CuNbO₃ in C2/m, monoclinic | PBEsol | heat of formation: -2.03 eV per atom
Sr₄Au₃Sb in I4/mmm, tetragonal, (001) plane strained biaxially by -2% | PBEsol | DOS within ~0.2 eV of EF: 0.537 states/eV per atom | E_strain: 5.283 meV per atom | average in-plane normal stress (+ tensile, − compressive): -1.534 GPa
Ti₃GaC in Pm3̄m, cubic | PBEsol (remark: without LO-TO splitting) | maximum zone-center phonon frequency (no LO-TO splitting): 722 cm⁻¹
CH2ClI in Pna21 | HSE06+D3 | calculated min. direct gap: 4.806 eV
Sb₃InTe₆ in R3̄m, rhombohedral, R3̄m chemical order, 17% hetero-pairs | r2SCAN+D3(BJ) | DOS within ~0.4 eV of EF: 0.156 states/eV per atom | energy difference ΔE with respect to the R3m ordered configuration: 1.362 meV per atom
MgHgZnTe₃ in Imm2, orthorhombic | TPSS | CBM effective mass: 0.08 m₀
NbCrTi₄Si₂C₈ in Pm, monoclinic | r2SCAN+rVV10 | DOS within ~0.4 eV of EF: 0.211 states/eV per atom | spin polarization near EF: 28.61 % | largest single-site spin moment (m_max): 1.928 μ_B
LaCr₄Se₈ in R3̄m, rhombohedral, in the ferromagnetic phase | WC | DOS within ~0.4 eV of EF: 0.404 states/eV per atom | spin polarization near EF: 86.49 % | largest single-site spin moment (m_max): 2.703 μ_B
CsPbSb in P6₃mc, hexagonal | vdW-DF-C09 | V/N: 41.9 Å3/atom
Al₄GaP₅ in I4̄, tetragonal | r²SCAN | elastic constant C13: 66.71 GPa | elastic constant C33: 139.0 GPa | elastic constant C44: 68.54 GPa | Voigt-Reuss-Hill Poisson ratio ν_VRH: 0.256 | calculated Vickers hardness (empirical relation): 8.031 GPa | longitudinal sound velocity vl (polycrystalline): 7.746 km/s
Y2Sc3GaN6 in Pm | WC | calculated band gap: 0.26 eV
AgW₃ in Fm3̄m, cubic | r²SCAN | heat of formation: 0.74 eV per atom
Rh₂CoSn in I4/mmm, tetragonal | PET-OMat-S (machine-learned potential) | V/N: 14.9 Å3/atom
Ba₂Bi₂O₅ in P2₁/c, monoclinic | SCAN | median optical transition energy: 6.263 eV
NbPtAg₃Pd in P1, triclinic | r²SCAN | heat of formation: -0.09 eV per atom
As₂SSe₂ in R3̄m, rhombohedral | HSE06+D3(BJ) | V/N: 20.6 Å3/atom
SnTe₃ in P4/nmm, tetragonal | LDA | K0: 54 GPa
Hf2ZrW3N6 in P-62m | PET-OMat-S (machine-learned potential) | elastic constant C44: 166.8 GPa | Voigt-Reuss-Hill Poisson ratio ν_VRH: 0.243 | longitudinal sound velocity vl (polycrystalline): 6.359 km/s | polycrystalline transverse sound velocity: 3.704 km/s | elastic-constant Debye temperature TD: 548.5 K
tetradymite-type Sb₂SeTe₂ | rVV10 | lattice parameter a: 4.296 Å | unit cell dimension c: 30.26 Å | density: 5.951 g cm⁻³ | average nearest-neighbor distance ⟨dNN⟩: 3.047 Å [expt.: a = 4.178, c = 29.896 Å (rhombohedral tetradymite, 300 K, hexagonal setting, powder XRD)]
LuNiPb in P6₃mc, hexagonal | PET-OMat-S (machine-learned potential) | V/N: 20.9 Å3/atom
Sb₄S₂TeSeCl₄ in Cm, monoclinic | rev-vdW-DF2 (remark: doubtful: it relaxed to a cell whose proportions differ from the given one's by over 8%) | V/N: 28.1 Å3/atom
Ge6SnSSe6 in R3m | r²SCAN | calculated band gap: 0.26 eV
LiIn₅S₄Se₄ in P4̄2m, tetragonal, uniaxial [110] strain of +2% | GW (G₀W₀@HSE06) | calculated min. direct gap: 2.428 eV
BaCdTiSe₄ in P2₁/m, monoclinic, (100) plane strained biaxially by +1% | MACE-MPA-0 (machine-learned potential) (remark: doubtful: it relaxed to a cell whose proportions differ from the given one's by over 8%) | E_strain: 0.373 meV per atom | average in-plane normal stress (+ tensile, − compressive): 0.178 GPa
Mg₇ZnO₈ in R3̄m, rhombohedral | LMBJ | CBM effective mass: 0.63 m₀
HfTi₃N₂ in P4mm, tetragonal, uniaxial [001] strain of +1.5% | HSE06 | calculated band gap: 0.00 eV
Ba₄TiSn₂RuO₁₂ in R3̄m, rhombohedral | MACE-MPA-0+D3(BJ) (machine-learned potential) | heat of formation: -2.52 eV per atom
Ba₆As₃P in Cm, monoclinic | HSE06 | calculated band gap: 0.71 eV
C₈H₉NOS in P1̄, triclinic, at p = 1.5 GPa | GAM | hole effective mass (harmonic mean over directions): 2.567 m₀
Sc₆TeSe in Amm2, orthorhombic, (001) plane strained biaxially by +2% | r²SCAN | V/N: 23.1 Å3/atom
Mg₄CdTe₅ in P3m1, trigonal | HSEsol | calculated band gap: 2.32 eV
CrIr in P4/mmm, tetragonal | GAM (remark: doubtful: a missing or small moment may come from starting with too little spin, or none) | V/N: 13.0 Å3/atom